Calculated properties

[r2SCAN meta-GGA] CsCoCl3 (P63/mmc), +1.5% biaxial strain in the (0001) plane: unit cell dimension a = 7.358 Å, lattice constant c = 5.957 Å, mass per unit volume = 3.546 g/cc, avg. NN distance rNN = 2.688 Å, distance from cobalt to the closest atom in its first coordination shell = 2.439 Å, maximum distance from Co to its first-shell neighbors = 2.439 Å; vs experiment: unstrained CsCoCl3 (P63/mmc): a = 7.202, c = 6.032 Å (diffraction)
[r2SCAN meta-GGA] trigonal BaSi₂, -1.6% uniaxial strain along [11-20]: unit cell dimension a = 4.053 Å, lattice constant c = 5.396 Å, mass per unit volume = 4.232 g/cc, avg. NN distance rNN = 2.717 Å, distance from silicon to the closest atom in its first coordination shell = 2.421 Å, maximum distance from Si to its first-shell neighbors = 2.439 Å; vs experiment: BaSi2 (high-pressure form, EuGe2 type, P-3m1): density 4.26 g/cm³; unstrained BaSi2 (P-3m1): a = 4.061, c = 5.293 Å (polycrystal, powder XRD)
[HSE06 hybrid DFT] NaLaAg2Cl6 (R3), at 6 GPa: unit cell dimension a = 6.673 Å, lattice constant c = 18.24 Å, mass per unit volume = 4.181 g/cc, avg. NN distance rNN = 2.600 Å, average distance from the La site to its 6 nearest neighbors = 2.740 Å
[r2SCAN meta-GGA] Ag₂CdMg₃Ga₂S₈ (No. 1), at 8 GPa: unit cell dimension a = 6.328 Å, lattice parameter b = 6.529 Å, lattice constant c = 7.845 Å, mass per unit volume = 4.083 g/cc, avg. NN distance rNN = 2.291 Å, average distance from the Mg site to its 4 nearest neighbors = 2.360 Å